First-principles data

Compound  Symmetry  System  experiment  Method  Remark  Result
tetragonal Ni2Mg2Ca  I4/mmm, tetragonal  -  -  GGA-PBEsol  -  c33 103.2 GPa; c44 26.07 GPa; isotropically averaged Drude plasma energy 4.615 eV; ω_p (basal plane) 4.107 eV; ω_p ∥ c 5.491 eV; ρ_0λ averaged over transport directions 13.10 10⁻¹⁶ Ω m²
CaTiB4  P6/mmm  -  -  r2SCAN-L  -  N(E) within ~0.2 eV of E_F 0.321 states/eV per atom
monoclinic TiK2Cl2I4  C2/m, monoclinic  lattice parameters set to K2HfCl2I4 values  -  r²SCAN  -  nearest-neighbor distance averaged over all atoms 2.753 Å; ⟨d_NN⟩ (Ti site, 2-fold coordination) 2.310 Å
tetragonal Ni2HfSi2  I4/mmm, tetragonal  -  -  MS-B86bl  -  N(E) within ~0.2 eV of E_F 0.505 states/eV per atom
Mg3Pd4In2  P-3m1  -  -  r²SCAN  -  density ρ 7.913 g/cm³; nearest-neighbor distance averaged over all atoms 2.739 Å; cell parameter a 4.531 Å; lattice parameter c 8.595 Å; ⟨d_NN⟩ (In site, 7-fold coordination) 2.789 Å
tetragonal PtNb2  I4/mcm, tetragonal  external pressure of 12 GPa  -  r²SCAN  -  softest optical mode frequency at q = 0 (negative if unstable) 88.96 cm-1
trigonal Al3Ni2Co  P-3m1, trigonal  -  -  r2SCAN+rVV10  -  cell volume per atom 12 A^3/atom
tetragonal RhNb  P4/mmm, tetragonal  (100) plane strained biaxially by +1.6%  unstrained RhNb (P4/mmm): volume 15.38 Å³/atom (diffraction)  BEEF-vdW  -  cell volume per atom 16 A^3/atom
hexagonal Ni2W  P6/mmm, hexagonal  -  -  HSE  -  c13 139.5 GPa; c33 601.9 GPa; c44 62.98 GPa; Voigt-Reuss-Hill Poisson ratio ν_VRH 0.337; v_L (polycrystal) 5.468 km/s; polycrystalline shear wave velocity 2.710 km/s
Rb2Na2MgZn3As4  Fmm2  at 4.5 GPa  -  rev-vdW-DF2  -  calculated energy gap 0.4 eV
In2Al2Sb3As  P-4m2  -  -  mTASK  -  hole effective mass (harmonic mean over directions) 0.179 mₑ
tetragonal ZrBaO3  I4/mcm, tetragonal  (001) plane strained biaxially by +3%  unstrained ZrBaO3 (Pm-3m): volume 14.73 Å³/atom (diffraction)  rVV10  -  cell volume per atom 16 A^3/atom
trigonal Sn2Zr4CN  P-3m1, trigonal  -  -  HSE  -  softest optical mode frequency at q = 0 (negative if unstable) 67.12 cm-1
hexagonal Zn3Pd2Mg  P6/mmm, hexagonal  -  -  HSE  -  softest optical mode frequency at q = 0 (negative if unstable) 26.67 cm-1
monoclinic In4Sb3P  Cm, monoclinic  uniaxial strain ε = -1% along [001]  -  r²SCAN  -  cell volume per atom 33 A^3/atom
orthorhombic ZrSi2CGe2  Imm2, orthorhombic  (100) plane strained biaxially by -3%  -  PET-OMat-S (machine-learned potential)  -  softest optical mode frequency at q = 0 (negative if unstable) 50.77 cm-1
rhombohedral V3AlO6  R3, rhombohedral  -  -  r²SCAN  not the ground state  magnetic moment 0.6 Bohr magnetons per atom
rhombohedral Mg2Zn2SeTe3  R3m, rhombohedral  uniaxial strain ε = +2% along [11-20]  -  r²SCAN  -  softest optical mode frequency at q = 0 (negative if unstable) 31.91 cm-1
tetragonal Sc2CuLiSe4  I-42m, tetragonal  -  -  rev-vdW-DF2  -  cell volume per atom 25 A^3/atom
tetragonal YLaSbO2  I4mm, tetragonal  -  -  r²SCAN  -  E_form -3.0 eV/atom
tetragonal NiYSi  P4/nmm, tetragonal  -  -  GGA-PBEsol  -  N(E) within ~0.2 eV of E_F 0.919 states/eV per atom; VRH shear modulus G 56.28 GPa; polycrystalline Young's modulus (Hill) 143.3 GPa; c11 189.1 GPa; c12 58.82 GPa; c13 74.66 GPa
orthorhombic MnO  Cmc21, orthorhombic  (001) plane strained biaxially by -3%, remaining dimensions unchanged  unstrained MnO (phase not stated): ordered moment 4.58 μB (for Mn, type-II antiferromagnetic phase)  TASK  -  maximum atom-resolved spin moment 4.454 Bohr magnetons
tetragonal CuNb2Ti3  P4/mmm, tetragonal  -  -  GGA-PBEsol  without LO-TO splitting  top zone-centre optical mode 244 cm-1
NbAu2  P6/mmm  -  -  r²SCAN  -  softest optical mode frequency at q = 0 (negative if unstable) 57.96 cm-1